First-principles data

Within r²SCAN, copper germanium selenide (R3) is found to have a volumetric mass density of 5.54 g/cc, a decomposition energy ΔE$_d$ (compound minus competing phases) of 97 meV atom⁻¹, a cohesive energy of the solid of 3.42 eV atom⁻¹ and a DOS at the Fermi level of 0.55 per eV per atom. In the lab, Cu2GeSe3 (tetragonal) shows a density of 5.57 g/cm³ (300 K).
Mn$_2$MoO$_6$ (P4$_2$/mnm) was studied in r2SCAN+rVV10, where its volume per atom equals 10 A^3/atom.
Cr$_2$FeSe$_4$ (C2/m) was studied in r²SCAN, where its formation energy equals -0.7 eV atom⁻¹.
KLi2Sb (Fm-3m) was studied in HSE06, where its theoretical band-gap energy equals 2.0 eV.
FeMnSc$_2$Si$_2$ (Pmc2$_1$) was studied in r²SCAN, where its energy change from FM to the most stable non-FM ordering equals -71 meV per magnetic atom.
Within r²SCAN, BiO$_3$Ra (Pm-3m) is found to have a volumetric mass density of 9.37 g/cc, a cohesive energy of the solid of 4.39 eV atom⁻¹ and a DOS at the Fermi level of 0.165 per eV per atom.
Within r2SCAN+rVV10, PSeU (P4/nmm) (remark: the magnetic order is undecided) is found to have a net magnetic moment μ of 0.8 μ_B/atom. Measurements on PSeU (I4/mmm) find a saturation moment per atom of 0.3433 μB (5 K, spontaneous moment from easy-axis magnetisation).
GaIrRe$_2$ (P-3m1) (spin polarization neglected) was studied in r²SCAN, where its formation energy equals -0.1 eV atom⁻¹.